Within SevenNet-0 (machine-learned potential), MnFeNi (Cm) is found to have a Voigt–Reuss–Hill shear modulus of 108.3 GPa, a Hill Young's modulus E_H of 289.2 GPa, a ν_H of 0.335, a longitudinal wave speed c_L in a polycrystal of 7.038 km s⁻¹, an aggregate shear-wave velocity V_S of 3.507 km s⁻¹ and a Debye temperature from elastic constants of 532.5 K. Experimentally, MnFeNi (alloy, Fm-3m) has a shear modulus of 76.1 GPa (293 K).

Within rigid-ion Morse (force field), BaSrZrTiO6 (P42/m) (remark: doubtful) is found to have a Voigt–Reuss–Hill shear modulus of 89.17 GPa, a Hill Young's modulus E_H of 227.9 GPa, an ω_max(Γ) of the simulation cell of 891.4 cm⁻¹, a total-energy difference E − E(ordered I-4) of -2.134 meV per atom, a ν_H of 0.278 and a longitudinal wave speed c_L in a polycrystal of 7.139 km s⁻¹.

Ti2CoCu intermetallic (P4/mmm) was studied in MACE-MPA-0 (machine-learned potential), where its Voigt–Reuss–Hill shear modulus equals 21.08 GPa, its Hill Young's modulus E_H equals 60.06 GPa, its elastic tensor component C11 equals 147.8 GPa, its elastic tensor component C12 equals 125.4 GPa, its elastic tensor component C13 equals 126.3 GPa and its elastic tensor component C33 equals 140.5 GPa.

Within MACE-MPA-0 (machine-learned potential), PtCoSi (Pm) is found to have a Voigt–Reuss–Hill shear modulus of 61.29 GPa, a Hill Young's modulus E_H of 167.0 GPa, a ν_H of 0.362, a longitudinal wave speed c_L in a polycrystal of 4.857 km s⁻¹, an aggregate shear-wave velocity V_S of 2.258 km s⁻¹ and a Debye temperature from elastic constants of 322.0 K.

Cd2HfGeO6 (R3) was studied in PET-OMat-S (machine-learned potential), where its Voigt–Reuss–Hill shear modulus equals 79.87 GPa, its Hill Young's modulus E_H equals 207.1 GPa, its elastic tensor component C11 equals 324.4 GPa, its elastic tensor component C12 equals 142.8 GPa, its elastic tensor component C13 equals 112.2 GPa and its elastic tensor component C33 equals 201.2 GPa.

Within MACE-MPA-0 (machine-learned potential), Cd2Sc2AlGaO8 (Pm) is found to have a Voigt–Reuss–Hill shear modulus of 40.45 GPa, a Hill Young's modulus E_H of 110.9 GPa, a ν_H of 0.371, a longitudinal wave speed c_L in a polycrystal of 6.198 km s⁻¹, an aggregate shear-wave velocity V_S of 2.804 km s⁻¹ and a Debye temperature from elastic constants of 406.3 K.

Ga5AlN5Sb (P3m1) was studied in PET-OMat-S (machine-learned potential) (remark: doubtful: the cell is unstable against strain in DFT), where its Voigt–Reuss–Hill shear modulus equals 47.72 GPa, its Hill Young's modulus E_H equals 123.3 GPa, its elastic tensor component C11 equals 229.7 GPa, its elastic tensor component C12 equals 80.65 GPa, its elastic tensor component C13 equals 38.93 GPa and its elastic tensor component C33 equals 146.5 GPa.

cubic diamond (C) was studied in rSCAN, where its Voigt–Reuss–Hill shear modulus equals 554.3 GPa, its Hill Young's modulus E_H equals 1184 GPa, its elastic tensor component C11 equals 1123 GPa, its elastic tensor component C12 equals 122.8 GPa and its elastic tensor component C44 equals 593.6 GPa. In the lab, it shows a shear modulus of 536 GPa (diamond, isotropic-solid value), a Young's modulus of 1140 GPa (diamond, indenter), a C11 of 1076 GPa (diamond, single crystal, 293 K, ultrasonic), a C12 of 124.8 GPa (diamond, single crystal, 13C isotope (99.2%)) and a C44 of 576 GPa (cubic, single crystal).

MgHgTe2 (P3m1) was studied in MACE-MPA-0 (machine-learned potential), where its Voigt–Reuss–Hill shear modulus equals 13.20 GPa, its Hill Young's modulus E_H equals 35.06 GPa, its elastic tensor component C11 equals 55.29 GPa, its elastic tensor component C12 equals 29.52 GPa, its elastic tensor component C13 equals 20.15 GPa and its elastic tensor component C33 equals 56.74 GPa.

Within PET-MAD-S 1.6+D3(BJ) (machine-learned potential), BiSb3S2Te4 (Cm) is found to have a Voigt–Reuss–Hill shear modulus of 17.88 GPa and a Hill Young's modulus E_H of 45.19 GPa.

Within PET-OMAD-S (machine-learned potential), HgSe2 (Pa-3) is found to have a Voigt–Reuss–Hill shear modulus of 11.73 GPa, a Hill Young's modulus E_H of 32.63 GPa, an elastic tensor component C11 of 59.41 GPa, an elastic tensor component C12 of 44.78 GPa and an elastic tensor component C44 of 16.11 GPa.

Within SevenNet-l3i5 (machine-learned potential), CoAu2InBi intermetallic (P3m1) is found to have a Voigt–Reuss–Hill shear modulus of 8.47 GPa, a Hill Young's modulus E_H of 23.61 GPa, an elastic tensor component C11 of 76.11 GPa, an elastic tensor component C12 of 64.45 GPa, an elastic tensor component C13 of 21.06 GPa and an elastic tensor component C33 of 31.23 GPa.

NiZnTe2 (nickel zinc telluride) (R3m) was studied in SevenNet-0 (machine-learned potential), where its Voigt–Reuss–Hill shear modulus equals 8.60 GPa, its Hill Young's modulus E_H equals 24.14 GPa, its elastic tensor component C11 equals 58.28 GPa, its elastic tensor component C12 equals 37.85 GPa, its elastic tensor component C13 equals 30.26 GPa and its elastic tensor component C33 equals 65.31 GPa.

Co2Al3 intermetallic (R-3m) was studied in PET-OMat-S (machine-learned potential), where its Voigt–Reuss–Hill shear modulus equals 57.33 GPa, its Hill Young's modulus E_H equals 149.3 GPa, its elastic tensor component C11 equals 194.8 GPa, its elastic tensor component C12 equals 103.2 GPa, its elastic tensor component C13 equals 65.71 GPa and its elastic tensor component C33 equals 276.8 GPa.

Hf4WC5 (hafnium tungsten carbide) (R-3m) was studied in MACE-MPA-0 (machine-learned potential), where its Voigt–Reuss–Hill shear modulus equals 203.1 GPa, its Hill Young's modulus E_H equals 500.6 GPa, its elastic tensor component C11 equals 563.9 GPa, its elastic tensor component C12 equals 169.7 GPa, its elastic tensor component C13 equals 193.2 GPa and its elastic tensor component C33 equals 569.0 GPa.

ScInN2 (scandium indium nitride) (P4/nmm) was studied in PET-OMAD-S (machine-learned potential), where its Voigt–Reuss–Hill shear modulus equals 112.5 GPa, its Hill Young's modulus E_H equals 280.0 GPa, its elastic tensor component C11 equals 354.9 GPa, its elastic tensor component C12 equals 72.67 GPa, its elastic tensor component C13 equals 125.8 GPa and its elastic tensor component C33 equals 289.7 GPa.